{"compound": "rhombohedral TaVC2", "space_group": "R-3m, rhombohedral", "system": "no spin", "method": "r2SCAN meta-GGA", "cell volume per atom [A^3/atom]": 10.1}
{"compound": "hexagonal Nb2MnCoSi2", "space_group": "P-62m, hexagonal", "method": "r2SCAN meta-GGA", "cell volume per atom [A^3/atom]": 14.0}
{"compound": "tetragonal YFeC", "space_group": "P4_2/mmc, tetragonal", "method": "r2SCAN meta-GGA", "cell volume per atom [A^3/atom]": 16.0}
{"compound": "monoclinic CaAs2", "space_group": "P2_1/m, monoclinic", "method": "r2SCAN meta-GGA", "cell volume per atom [A^3/atom]": 23.1}
{"compound": "tetragonal NbVSe8", "space_group": "P422, tetragonal", "method": "r2SCAN meta-GGA", "cell volume per atom [A^3/atom]": 22.3}
{"compound": "cubic AgNbF6", "space_group": "Fm-3m, cubic", "method": "r2SCAN meta-GGA", "cell volume per atom [A^3/atom]": 20.5}
{"compound": "rhombohedral Ta3Pt4C", "space_group": "R-3m, rhombohedral", "method": "r2SCAN meta-GGA", "cell volume per atom [A^3/atom]": 15.1}
{"compound": "Mg3Ru2In5", "space_group": "Pm", "method": "r2SCAN meta-GGA", "cell volume per atom [A^3/atom]": 20.3}
{"compound": "monoclinic CaSnSb2S6", "space_group": "C2/c, monoclinic", "method": "r2SCAN meta-GGA", "cell volume per atom [A^3/atom]": 27.4}
{"compound": "CaNiAu5As3", "space_group": "Cmc21", "method": "r2SCAN meta-GGA", "cell volume per atom [A^3/atom]": 19.0}
{"compound": "orthorhombic MnFeIn2O6", "space_group": "Pnma, orthorhombic", "method": "r2SCAN+U+rVV10", "cell volume per atom [A^3/atom]": 11.6}
{"compound": "monoclinic NbIn5Al", "space_group": "P2/m, monoclinic", "method": "r2SCAN meta-GGA", "cell volume per atom [A^3/atom]": 23.4}
{"compound": "SnGe7P16", "space_group": "Pm", "method": "r2SCAN meta-GGA", "cell volume per atom [A^3/atom]": 23.1}
{"compound": "orthorhombic MoCoSi", "space_group": "Cmcm, orthorhombic", "method": "r2SCAN meta-GGA", "cell volume per atom [A^3/atom]": 12.0}
{"compound": "triclinic BaTi2PdAs4", "space_group": "P-1, triclinic", "method": "r2SCAN meta-GGA", "cell volume per atom [A^3/atom]": 21.3}
{"compound": "monoclinic Sc3Se5", "space_group": "C2/m, monoclinic", "method": "r2SCAN+rVV10", "cell volume per atom [A^3/atom]": 24.4}
{"compound": "NaBrF2", "space_group": "R-3m", "method": "r2SCAN meta-GGA", "cell volume per atom [A^3/atom]": 18.1}
{"compound": "tetragonal Cr2Nb5O4", "space_group": "I4/mmm, tetragonal", "method": "r2SCAN meta-GGA", "cell volume per atom [A^3/atom]": 12.5}
{"compound": "monoclinic Ta2Nb2C3", "space_group": "C2/m, monoclinic", "method": "r2SCAN meta-GGA", "cell volume per atom [A^3/atom]": 12.5}
{"compound": "hexagonal Mg3TiN3", "space_group": "P6_3/mmc, hexagonal", "method": "r2SCAN meta-GGA", "cell volume per atom [A^3/atom]": 11.5}
{"compound": "FeScSe3", "space_group": "C2/m", "method": "r2SCAN+rVV10", "cell volume per atom [A^3/atom]": 24.3}
{"compound": "Li23Mg6V3N16", "space_group": "I-43m", "method": "r2SCAN meta-GGA", "cell volume per atom [A^3/atom]": 9.9}
{"compound": "triclinic Ba8Ca4Ru4Sb13", "space_group": "P-1, triclinic", "method": "r2SCAN meta-GGA", "cell volume per atom [A^3/atom]": 32.8}
{"compound": "LaBN2", "space_group": "R-3c", "measured": "LaBN2 (P-1): volume 12.64 Å³/atom (diffraction)", "method": "r2SCAN+rVV10", "cell volume per atom [A^3/atom]": 12.9}